Simulation summary

P2 Pd3 S8 (space group P3̄m1, #164); r²SCAN+rVV10; a 6.882 Å; lattice parameter c 7.242 Å; vs experiment: a = 6.836, c = 7.239 Å (trigonal, single crystal)
Th3P4-type La₃Te₄; HSE06+D3; a 9.447 Å; vs experiment: a = 9.619 Å (diffraction)
Mn2O3 (space group Pbca); SCAN; a 9.399 Å; unit cell dimension b 9.425 Å; lattice parameter c 9.340 Å; vs experiment: a = 9.408, b = 9.449, c = 9.374 Å (2 K, neutron powder diffraction, on the paper's own axes)
cerussite (PbCO₃); SCAN; a 6.076 Å; unit cell dimension b 5.179 Å; lattice parameter c 8.497 Å; vs experiment: a = 5.19 Å (oP20, on the paper's own axes)
rock salt BaTe (space group Fm3̄m, #225); optB86b-vdW; a 6.988 Å; vs experiment: a = 6.99 Å (powder, X-ray diffraction)
Cs1 H1 O1 (space group Cmc2₁, #36); DFT (LDA); a 4.216 Å; unit cell dimension b 10.830 Å; lattice parameter c 4.256 Å
La-Ni compound LaNi (space group Cmcm, #63); r²SCAN0; a 3.763 Å; unit cell dimension b 11.124 Å; lattice parameter c 4.363 Å; vs experiment: a = 3.907, b = 10.81, c = 4.396 Å (on the paper's own axes)
type-a KCuF₃; DFT-PBEsol; a 5.776 Å; lattice parameter c 7.835 Å; vs experiment: a = 5.855, c = 7.846 Å (tetragonal perovskite, 295 K)